[r²SCAN+rVV10] CsTeSe3 (P21/c): D_calc = 4.92 g/cm3, signed distance to the hull of all other phases (positive above) = -19 meV/atom, cohesive energy of the solid = 2.84 eV atom⁻¹
[DFT-r2SCAN] RhGeTe (Pbca): D_calc = 8.45 g/cm3, signed distance to the hull of all other phases (positive above) = -51 meV/atom, cohesive energy of the solid = 4.38 eV atom⁻¹
[DFT-r2SCAN] orthorhombic YFeO3 (Pnma): D_calc = 5.71 g/cm3, signed distance to the hull of all other phases (positive above) = 0 meV/atom, cohesive energy of the solid = 6.27 eV atom⁻¹; vs experiment: density = 5.667 g/cm³ (perovskite, from unit-cell volume)
[DFT-PBEsol] ZnBa2O3 (C2/c): net magnetic moment μ = 0.00 μB per atom
[r²SCAN+rVV10] Sc3Te4 (R3m): formation energy = -1.37 eV atom⁻¹
[DFT-PBEsol] SnAu5 (R32): volume per atom = 17.9 Å³/atom; vs experiment: volume = 17.88 Å³/atom (diffraction)
[DFT-r2SCAN] ZrNbCF (R3m): D_calc = 5.34 g/cm3, cohesive energy of the solid = 6.59 eV atom⁻¹, N(EF) = 0.439 per eV per atom
[DFT-r2SCAN] ZrPdSb (Pnma): volume per atom = 19.7 Å³/atom; vs experiment: volume = 19.17 Å³/atom (diffraction)